DFT results

Task: estimate the DFT-r2SCAN result for Hf₃PbO₈ (space group Immm) ((001) biaxial strain, ε = -3%).
Answer: εs 23.5

Task: estimate the r2SCAN+D3(BJ) result for SiGe₅P₆ (space group Cm).
Answer: lowest zone-center optical phonon frequency (negative if imaginary) 82.31 cm-1

Task: estimate the DFT-HSE06 result for SrAgSi3 (space group I4mm) (remark: without LO-TO splitting).
Answer: maximum zone-center phonon frequency (no LO-TO splitting) 358 cm-1

Task: estimate the DFT-PBEsol result for BaSr₂Ca₃Mg₆ (space group C2/m).
Answer: polycrystalline longitudinal sound velocity 4.031 km s⁻¹, transverse sound velocity vt of the polycrystalline aggregate 2.281 km s⁻¹ and Debye temperature ΘD from the average sound velocity 234.7 K

As measured, unstrained Ba2LaNbO6 (C2/m) has a volume of 15.61 Å³/atom (300 K, diffraction).
Task: estimate the DFT-r2SCAN result for Ba2LaNbO6 (space group C2/m) (+2% uniaxial strain along [010]).
Answer: mean atomic volume 16.3 Å³ per atom

Q: What does TASK give for KTaSe₂ (space group P6̄m2)?
A: The hole effective mass mh* harmonically averaged over directions is 0.721 m_0.

Task: estimate the optB88-vdW result for Ca₂Rh₃Al (space group R3̄m).
Answer: N(E) within ~0.2 eV of EF 0.491 states/eV per atom

Task: estimate the BEEF-vdW result for Ga₃BP₄ (space group Pmm2) (remark: doubtful: it includes the strain energy of another functional's geometry).
Answer: enthalpy of formation -0.29 eV/atom

Q: What does DFT-HSE06 give for WMoAl₂ (space group Pmmm)?
A: The calculated band gap is 0.00 eV.

Q: What does DFT-PBEsol give for potassium bismuth tungstate (space group I4̄) (same cell size and shape as AgBiW₂O₈) (remark: without LO-TO splitting)?
A: The maximum zone-center phonon frequency (no LO-TO splitting) is 916 cm-1.

Experimentally, unstrained PtCu3 (disordered fcc (A1), Fm-3m) has a band gap of 0 eV (metallic, no gap).
Q: What does N12 give for PtCu₃ (space group C2/m) (same cell size and shape as PtAu₃)?
A: The calculated band gap is 0.00 eV.

Q: What does DFT-r2SCAN give for beta-Y2Si2O7 (space group C2/m) (-2% biaxial strain in the (001) plane) (remark: without LO-TO splitting)?
A: The maximum zone-center phonon frequency (no LO-TO splitting) is 1114 cm-1.